Computed values

Compound & Space group & System & Theory & Remark & Result & measured \\
\hline
AlB2-type ZrB2 & P6/mmm & - & HISS & - & mean atomic volume 10.1 Å³/atom & volume = 10.18 Å³/atom (diffraction) \\
tetragonal Hf$_2$Au$_3$Rh & P4mm & - & OFR2 & - & mean atomic volume 17.4 Å³/atom & - \\
tetragonal RhNiAl$_2$ & P4/mmm & - & RPA@r2SCAN & doubtful: it includes the strain energy of another functional's geometry & enthalpy of formation -0.84 eV atom⁻¹ & - \\
monoclinic PtSeTe & C2/m & - & BEEF-vdW & - & enthalpy of formation -0.32 eV atom⁻¹ & - \\
tetragonal LaNi$_2$P$_2$ & I4/mmm & P = 6 GPa & r²SCAN & without LO-TO splitting & maximum zone-center phonon frequency (no LO-TO splitting) 339 1/cm & - \\
YRhCuSi2 & I-4m2 & - & HSE & - & mean atomic volume 16.0 Å³/atom & - \\
trigonal SnAs$_4$Se$_7$ & P$\bar{3}$m1 & - & r2SCAN+rVV10 & - & density 5.700 g/cm3; average distance from each atom to its closest neighbor 2.701 Å; lattice parameter a 3.837 Å; lattice parameter c 22.19 Å; average distance from the As site to its 6 nearest neighbors 2.724 Å & - \\
cubic Mg$_4$AgPt$_3$Sb$_4$ & P$\bar{4}$3m & - & LAK & doubtful & density of states within about 0.4 eV of the Fermi energy 0.294 states/eV per atom; mixing enthalpy with respect to F$\bar{4}$3m MgPtSb and F$\bar{4}$3m MgAgSb -8.561 meV/atom & - \\
Lu2NbPO8 & P-42m & - & r2SCAN+D3(BJ) & - & static ε$_r$ 15.7 & - \\
In4AlPAs4 & Imm2 & +1% uniaxial strain along [100] & PET-OMAD-S (machine-learned potential) & - & lowest zone-center optical phonon frequency (negative if imaginary) 43.33 1/cm & - \\
rhombohedral LaZnGa$_2$ & R$\bar{3}$m & - & GGA-PBEsol & - & mean ρ$_0$ × λ over crystal directions 18.59 10⁻¹⁶ Ω m²; ρλ perpendicular to the c-axis 18.89 10⁻¹⁶ Ω m²; c-axis resistivity scaling figure of merit (ρ$_{0λ}$) 18.04 10⁻¹⁶ Ω m²; ν$_H$ 0.252; polycrystalline longitudinal sound velocity 4.394 km/s; transverse wave speed c$_T$ in a polycrystalline solid 2.529 km/s & - \\
trigonal Sc$_3$HfSn$_2$N$_2$ & P3m1 & - & HSE & doubtful: it includes the strain energy of another functional's geometry & enthalpy of formation -1.31 eV atom⁻¹ & - \\
tetragonal Pb$_4$SSe$_2$Te & P4/mmm & +1% biaxial strain parallel to (001) & AM05 & - & strain energy per atom 2.219 meV/atom; avg. in-plane stress (+ = tension) 1.248 GPa & - \\
hexagonal TiSiO$_4$ & P6$_3$mc & - & r2SCAN+rVV10 & doubtful & hole eff. mass (directional harmonic avg.) 1.859 m₀ & - \\
tetragonal Rb$_2$MgCl$_2$Br$_2$ & I4/mmm & - & MACE-MPA-0 (machine-learned potential) & - & enthalpy of formation -1.94 eV atom⁻¹ & - \\
tetragonal LaHf$_2$Ga$_2$ & I4/mmm & - & GGA-PBEsol & - & mean atomic volume 22.5 Å³/atom & - \\